Calculated properties

PET-OMat-S (machine-learned potential) gives hexagonal ScAgNiGa in P-6m2, No. 187 a volume per atom of 16.7 A^3/atom. In experiments on Zr (Im-3m), the volume is 23.72 Å³/atom (diffraction). r2SCAN gives β-Zr in Im-3m a volume per atom of 22.9 A^3/atom. HSE06 predicts that BeAg2SiS4 in C2 (I-4 order) has a volume per atom of 19.2 A^3/atom. PBEsol predicts that monoclinic Na4MgSi2Se6 in C2, No. 5 has a volume per atom of 23.2 A^3/atom. LDA predicts that RbNaCu2H4 in F-43m has a volume per atom of 12.7 A^3/atom. In the lab, LuPd3 (Pm-3m) shows a volume of 16.35 Å³/atom (diffraction). SCAN gives LuPd3 in Pm-3m a volume per atom of 16.3 A^3/atom. Measurements on Rb2Se5 (P212121) find a volume of 32.22 Å³/atom (diffraction). PET-MAD-S 1.6 (machine-learned potential) gives monoclinic Rb2Se5 in C2/m, No. 12 a volume per atom of 31.7 A^3/atom. r2SCAN gives triclinic Ag2Zn2AlGaSe6 in P1, No. 1 (ε_[010] = -4.5%, uniaxial) a volume per atom of 23.7 A^3/atom.